cubic Laves phase YCo2 was studied in DFT (PBEsol), where its calculated band gap equals 0.0 eV. In experiments on it, the band gap is 0 eV (a metal, no gap).
GeSc2Se2Te2 [I-4m2] (-1.2% biaxial strain in the (001) plane) was studied in DFT (PBE), where its calculated band gap equals 0.3 eV.